First-principles data

According to DFT (r2SCAN), the (110) surface of W3Tc in Pm-3n has a work function of 4.17 eV.

At the DFT (r2SCAN) level, lithium calcium borate in No. 188 shows an energy relative to competing phases of 40 meV/atom.

At the r2SCAN+rVV10 level, the calcium copper zinc phosphide Ca2CuZn2P3 in No. 156 shows a calculated density of 4.10 g/cm³, an energy relative to competing phases of 20 meV/atom and a cohesive energy of the solid of 3.71 eV atom⁻¹.

According to DFT (r2SCAN), PdTeI in No. 131 has a total magnetic moment per atom of 0.00 μB/atom.

According to r2SCAN+rVV10, AgAl2Te3I in No. 8 has an atomic volume of 32.8 Å^3/atom.

According to DFT (r2SCAN), LaCo2Al3 in Cmcm has a calculated density of 5.51 g/cm³, an energy relative to competing phases of 55 meV/atom, a cohesive energy of the solid of 4.48 eV atom⁻¹ and a density of states at the Fermi energy of 0.35 per eV per atom.

According to DFT (r2SCAN), ordered In0.5Ga0.5Te in No. 187 has a calculated density of 5.27 g/cm³ and a cohesive energy of the solid of 2.89 eV atom⁻¹.

At the DFT (r2SCAN) level, the sodium iridium tin carbide Na2Ir2SnC in No. 71 shows an atomic volume of 21.2 Å^3/atom.

According to DFT (r2SCAN), AgIr(SO4)2 in No. 12 has a calculated VBM–CBM gap of 2.18 eV.

At the DFT (r2SCAN) level, the strontium lanthanum oxide SrLa2O4 in No. 122 shows a calculated density of 6.64 g/cm³, an energy relative to competing phases of 66 meV/atom and a cohesive energy of the solid of 6.42 eV atom⁻¹.

According to DFT-PBEsol, the potassium thallium rhodium fluoride K2TlRhF6 in No. 7 has an atomic volume of 17.0 Å^3/atom.

At the DFT (r2SCAN) level, the cesium sodium molybdenum fluoride Cs2NaMoF6 in No. 187 shows a total magnetic moment per atom of 0.00 μB/atom.

At the hybrid DFT (HSE06) level, the cobalt tantalum oxide CoTaO4 in No. 109 shows a calculated VBM–CBM gap of 3.46 eV.

At the DFT (r2SCAN) level, Fe9Si3O16 in No. 5 shows an atomic volume of 9.9 Å^3/atom.

According to r2SCAN with independent particles and HSE06's gap, where absorption reaches 1 per μm, the sodium strontium phosphide NaSrP in No. 189 (gap: HSE06, wavelength: 589, thickness: 500) has an optical absorption edge taken at α = 1 μm⁻¹ of 2.04 eV.

According to r2SCAN+U, the sodium vanadium fluoride NaV2F5 in No. 44 has a current spin polarization P (maximized over direction) of 0.0 %, a maximum altermagnetic splitting ΔE_max of 0.00 eV, an avg. altermagnetic splitting ΔE_avg of 0.000 eV and an energy of the lowest non-altermagnetic order relative to the lowest altermagnetic order of -5.1 meV per magnetic atom.

In experiments on Na4Ge2Te5 (P-1), the volume is 31.18 Å³/atom (diffraction). According to r2SCAN+rVV10, Na4Ge2Te5 in No. 2 has an atomic volume of 30.5 Å^3/atom.

In the lab, LiF (Fm-3m) shows a volume of 8.17 Å³/atom (diffraction) and a formation enthalpy of -616 kJ/mol, or -3.192 eV/atom (298 K). At the DFT-PBE level, lithium fluoride in No. 136 (compare: structure) shows a DFT-PBE atomic volume of 10.83 Å^3/atom and a ΔEf (PBE) of -2.945 eV atom⁻¹.

At the DFT (r2SCAN) level, Li6SiS4I2 in No. 9 shows a formation energy of -1.33 eV atom⁻¹.

According to DFT (r2SCAN), Ni3Si(BO3)2(CO3)2 in R-3 has a formation energy of -1.89 eV atom⁻¹.

At the r2SCAN+U level, the nickel fluoride Ni2F5 in No. 15 shows a calculated density of 4.51 g/cm³ and an energy relative to competing phases of 69 meV/atom.

At the r2SCAN+rVV10 level, the thallium copper manganese telluride TlCuMn2Te4 in No. 46 shows a calculated density of 7.00 g/cm³, an energy relative to competing phases of 96 meV/atom, a cohesive energy of the solid of 3.22 eV atom⁻¹ and a density of states at the Fermi energy of 0.34 per eV per atom.

According to DFT (r2SCAN), Mg3Zr5Cu2Cd2 intermetallic in No. 216 (no spin) has an atomic volume of 20.8 Å^3/atom.

According to DFT (r2SCAN), Sc3Al2N4 in P-3m1 has a formation energy of -1.70 eV atom⁻¹.

According to r2SCAN+D4, (HClO)(Cl2) in No. 14 has an atomic volume of 22.3 Å^3/atom.

At the r2SCAN+U+V level, KCoO2 in I-42d (element: Co) shows a mean Hubbard parameter U from r2SCAN linear-response calculations of 6.35 eV and an average metal–ligand intersite Hubbard V from linear response (r2SCAN) of 1.49 eV.

According to DFT (r2SCAN), the lithium tin telluride LiSn2Te3 in No. 166 (no spin) has a calculated density of 5.91 g/cm³, a cohesive energy of the solid of 2.94 eV atom⁻¹ and a density of states at the Fermi energy of 0.457 per eV per atom.

According to DFT-PBE, Nb5C4S in No. 160 has a calculated VBM–CBM gap of 0.00 eV.

According to DFT (r2SCAN), LaYMn2O6 in R3 has a calculated density of 6.17 g/cm³, an energy relative to competing phases of 44 meV/atom, a cohesive energy of the solid of 6.13 eV atom⁻¹ and a density of states at the Fermi energy of 0.06 per eV per atom.

According to DFT (r2SCAN), Y2Au3Ga5 intermetallic in No. 115 has a calculated VBM–CBM gap of 0.00 eV.

According to DFT (r2SCAN), the rubidium potassium mercury sulfide RbKHgS2 in No. 129 has an atomic volume of 36.1 Å^3/atom.

As measured, ZnMnF6 (R-3) has a saturation moment per atom of 0.359 μB (LiSbF6 type, 4.2 K, magnetization vs 1/H). According to r2SCAN+U, the zinc manganese fluoride ZnMnF6 in No. 148 has a max. atomic moment of 2.51 μB, a net magnetization of 0.37 T and an energy of the lowest non-ferromagnetic order relative to the ferromagnetic state of 1 meV per magnetic atom.